Within LDA, Fe2P-type barium chloride (remark: doubtful: it includes the strain energy of another functional's geometry) is found to have an energy relative to the Pnma phase of 0.91 meV per atom.
BaSrHf2O6 [P4/mmm] (-1% uniaxial strain along [110]) was studied in RPBE, where its CBM effective mass equals 0.50 mₑ.
Mn3Fe3GaGe [P4mm] was studied in WC, where its theoretical band gap Eg equals 0.0 eV.
Al₃As₂Sb [#44] was studied in GGA-PBE, where its bulk modulus K equals 60 GPa.
Within SevenNet-0+D3(BJ) (machine-learned potential), tetradymite-type Sb₂SeTe₂ [#166] (+2.25% uniaxial strain along [11-20]) is found to have a lowest optical phonon frequency at Γ (imaginary shown as negative) of 42.74 cm-1.
SnGeHfSiO8 [Imm2] was studied in r²SCAN, where its directionally averaged hole effective mass (harmonic mean) equals 1.557 mₑ.
Within r²SCAN, TiSiN [I41md] (+1.6% biaxial strain in the (001) plane) is found to have a theoretical band gap Eg of 0.0 eV.
AuZn₂ [#139] was studied in GGA-PBEsol, where its density ρ equals 12.11 g/cm^3, its average nearest-neighbour interatomic distance equals 2.697 Å, its unit-cell edge length a equals 3.299 Å, its c equals 8.256 Å and its average of the 14 shortest interatomic distances from the Zn site equals 2.882 Å.
Within GGA-PBEsol, Sr₂GaNbO₆ [#225] (remark: doubtful) is found to have a CBM effective mass of 1.18 mₑ.
L12 ScPt₃ was studied in AM05 (remark: doubtful: it includes the strain energy of another functional's geometry), where its formation energy from the elements equals -1.0 eV per atom. As measured, ScPt3 (Pm-3m) has a formation enthalpy of -380 kJ/mol.
Within r²SCAN, SrTiN₂ [#187] is found to have a cell volume per atom of 16 A^3/atom.
Within GGA-PBE, PtPdNi2Si4 [Pm] (+2% biaxial strain in the (001) plane) is found to have an electronic density of states near the Fermi level (within about 0.2 eV) of 0.276 states/eV per atom, a strain-induced change in total energy of 7.682 meV per atom and an average in-plane normal stress (+ tensile, − compressive) of 4.476 GPa.
Within GGA-PBEsol, GaAl₂BP₄ [#25] is found to have a lowest optical phonon frequency at Γ (imaginary shown as negative) of 97.54 cm-1.
Within GGA-PBEsol, SnGe₂N₄ [#74] (+1% biaxial strain in the (001) plane) is found to have a theoretical minimum direct energy gap of 0.576 eV.
Within GGA-PBEsol, Zr₂Ag [#139] is found to have a formation energy from the elements of -0.1 eV per atom.
Within PBE0, CaFeOS [#36] (at 8 GPa) is found to have a theoretical band gap Eg of 2.9 eV. Measurements on CaFeOS (polar hexagonal layered, CaZnOS type, P63mc) at ambient pressure find a band gap of 1.43 eV (powder, diffuse reflectance UV-visible spectroscopy).
Within GGA-PBEsol, Mg₄HfN₄ [#215] is found to have a lowest optical phonon frequency at Γ (imaginary shown as negative) of 200.9 cm-1, an average ε∞ of 5.596, an orientationally averaged refractive index in the long-wavelength limit of 2.366 and a refractive index difference ne − no of 0.000.
MgZnSnO₄ [#74] was studied in rigid-ion Morse (force field), where its cell volume per atom equals 11 A^3/atom.
Within GGA-PBEsol, Cd₃ZnTe₄ [#8] (+3% biaxial strain in the (001) plane) is found to have a directionally averaged hole effective mass (harmonic mean) of 0.191 mₑ, a strain-induced change in total energy of 9.742 meV per atom and an average in-plane normal stress (+ tensile, − compressive) of 1.629 GPa.
Within r²SCAN, a freestanding sheet of HfTiS₄ is found to have an average nearest-neighbour interatomic distance of 2.461 Å, an out-of-plane distance between the outermost atoms of 2.867 Å, a unit-cell edge length a of 3.547 Å, a b of 6.134 Å and an average of the 3 shortest interatomic distances from the S site of 2.488 Å.
Within GGA-PBEsol, bcc silver is found to have a cell volume per atom of 17 A^3/atom. In experiments on Ag (Fm-3m), the volume is 17.06 Å³/atom (diffraction).
Within BLYP, SrZrN2 [R-3m] is found to have a theoretical band gap Eg of 0.4 eV.
Within HSE06@PBE, willemite-II silicon nitride (+2% biaxial strain in the (001) plane) is found to have a theoretical band gap Eg of 5.3 eV. As measured, unstrained Si3N4 (amorphous) has a band gap of 5.0 eV (approximate value).
CuCoNi₂ [#216] was studied in AM05, where its formation energy from the elements equals 0.2 eV per atom.
iron arsenic sulfide [#14] (-1% biaxial strain in the (100) plane) was studied in optB88-vdW, where its CBM effective mass equals 2.64 mₑ.
Within GGA-PBE, Sc₅AlN₆ [#12] (+2% biaxial strain in the (001) plane) is found to have a strain-induced change in total energy of 12.14 meV per atom and an average in-plane normal stress (+ tensile, − compressive) of 8.870 GPa.
MoRu [P4/mmm] (on the lattice of NbRu) was studied in GGA-PBE, where its electronic density of states near the Fermi level (within about 0.2 eV) equals 1.684 states/eV per atom and its Fermi-surface average of vF equals 3.815 10⁵ m/s.
Within GGA-PBE, tetragonal SrZrO3 [I4/mcm] is found to have a density ρ of 5.317 g/cm^3, an average nearest-neighbour interatomic distance of 2.208 Å, a unit-cell edge length a of 5.810 Å, a c of 8.396 Å and an average of the 6 shortest interatomic distances from the Zr site of 2.105 Å. As measured, it has a density of 5.3 g/cm³ (tetragonal perovskite, 1173 K, theoretical density) and a = 5.85, c = 8.295 Å (tetragonal, high-temperature form, above 900 C).
rock-salt PbSe [Fm-3m] (-1% biaxial strain in the (111) plane) was studied in PET-OMAD-S (machine-learned potential), where its strain-induced change in total energy equals 0.782 meV per atom and its average in-plane normal stress (+ tensile, − compressive) equals -0.455 GPa.
YSc₂N₃ [#164] (+2% uniaxial strain along [0001], other dimensions held) was studied in GGA-PBE (remark: without LO-TO splitting), where its maximum zone-center phonon frequency (no LO-TO splitting) equals 589 cm-1.
MgZn₄O₅ [#12] (-0.5% biaxial strain in the (001) plane) was studied in rigid-ion Morse (force field), where its cell volume per atom equals 9 A^3/atom.
Within PBE+D3(BJ), wurtzite lithium chloride is found to have a theoretical minimum direct energy gap of 5.838 eV. When LiCl (rock salt, Fm-3m) is measured, the band gap is 9.4 eV (mostly low-temperature values).